Simulation summary

| Compound | Space group | Case | experiment | Functional | Remark | Result |
|---|---|---|---|---|---|---|
| HfTa2ZrSi4 | Pmm2 | (001) in-plane biaxial strain of +2% | - | r²SCAN | - | density of states within about 0.2 eV of the Fermi energy 0.385 states/eV per atom; strain energy Es 8.842 meV atom⁻¹; average in-plane stress (tensile positive) 4.356 GPa |
| Tl6Sb5Bi | P-4m2 | -1% uniaxial strain along [100] | - | SevenNet-0 (machine-learned potential) | - | V/N 39.6 Å3/atom |
| LaCaAlTiO6 | F-43m | - | - | HSE | - | theoretical band gap Eg 4.51 eV |
| NbTi3Si2Ge2 | Pmmm | under 2.5 GPa | - | GGA-PBE | - | V/N 15.5 Å3/atom |
| indium monosulfide (InS) | P-6m2 | (0001) in-plane biaxial strain of +3% | unstrained InS (Pnnm): band gap 1.9 eV (single crystal, 300 K, optical measurements) | B3PW91 | - | theoretical band gap Eg 1.30 eV |
| Sc5Co2In4 | Pbam | - | - | GGA-PBE | - | V/N 20.0 Å3/atom |
| Nb2V2GeSi | P4mm | - | - | SevenNet-l3i5 (machine-learned potential) | - | formation enthalpy -0.56 eV per atom |
| ScBN2 | R3m | - | - | GGA-PBE | without LO-TO splitting | highest-frequency Γ mode without LO–TO splitting 976 cm⁻¹ |